berlinite-type GaPO4 was studied in BLYP (remark: doubtful: it includes the strain energy of another functional's geometry), where its energy per atom referenced to the C2221 structure equals 9.42 meV per atom.
CuZnCl4 (P-4m2) (-1.5% biaxial strain in the (001) plane) was studied in PBE+D3, where its magnetic moment per atom equals 0.17 Bohr magnetons per atom.
ordered Cd0.25Zn0.75O (Pm) (uniaxial [010] strain of -1%) was studied in GGA-PBEsol, where its maximum first-shell bond length around cadmium equals 2.201 Å and its average strain perpendicular to the loading direction equals 0.357 %.
Sn3SSe5 (P3m1) was studied in PET-OMat-S+D3(BJ) (machine-learned potential), where its lowest optical phonon frequency at Γ (imaginary shown as negative) equals 20.36 1/cm.
Within GGA-PBE, NbPtSe4 (P2/m) is found to have a density of electronic states g(E) within roughly 0.2 eV on either side of the Fermi level of 0.564 states/eV per atom.
MnSiCO (Cm) ((001) plane strained biaxially by -0.75%) was studied in GGA-PBE (remark: doubtful), where its me* equals 1.70 m_e.
GaN ((0001) plane strained biaxially by -0.5%) was studied in GGA-PBEsol, where its static εr equals 10.3. Measurements on unstrained GaN (wurtzite, P63mc) find a static permittivity of 8.9 (298 K).
Within PBE+D3, sylvanite AuAgTe4 is found to have an atomic volume of 27.9 Å³/atom. In the lab, it shows a volume of 27.81 Å³/atom (diffraction).
SrMnSi2 (I4/mmm) (at 4 GPa) was studied in GGA-PBE, where its spin polarization ratio near the Fermi energy equals -29.96 % and its largest on-site spin moment equals 2.111 Bohr magnetons.
Within DFT-LDA, MgZn4S4Se (R3m) is found to have a calculated Eg of 1.63 eV.
Sr2FeAlO5 (Ima2) was studied in r²SCAN, where its largest on-site spin moment equals 4.010 Bohr magnetons.
Within r2SCAN+rVV10, HfPtS2Se2 (P3m1) is found to have a calculated Eg of 0.67 eV.